DFT results

When bulk TiSi (Pnma) is measured, the band gap is 0 eV (metallic, no gap). We ran PBE on the (100) face of B27 TiSi (9.7 Å film) and found that its calculated electronic band gap is 0.00 eV.

We ran PBE on a two-dimensional structure of CdMnBr₃Cl and found that its calculated electronic band gap is 1.73 eV.

When LaIn3 (Pm-3m) is measured, the band gap is 0 eV (a metal, no gap). When LaIn₃ in Pm-3m, #221 is calculated with PBEsol, the calculated electronic band gap is 0.00 eV.

Measurements on bulk Zn2NCl (Pna21) find a band gap of 3.21 eV. When the (010) surface of Zn2NCl in Pna21 (10.9 Å film) is calculated with PBE+D3, the calculated electronic band gap is 2.18 eV.

We ran HSE06@PBE on InGaBAl₃N₆ in Cm, #8 (remark: doubtful: the cells may differ in a second way, such as a distortion that only some of them made, so their differences needn't come from the stated change) and found that its calculated electronic band gap is 3.17 eV.

We ran LDA on the (11-20) face of InGaNAs in R3m, #160 (7.2 Å film) and found that its calculated electronic band gap is 0.27 eV.

We ran r2SCAN+D4 on a two-dimensional structure of ordered Bi₂Se₀.₅Te₂.₅ in P2/m, #10 (2 layers) and found that its calculated electronic band gap is 0.72 eV.

We ran HSE06@PBE on the (001) face of ZrGeO₄ in I4₁/a, #88 (7.9 Å film) and found that its calculated electronic band gap is 5.70 eV.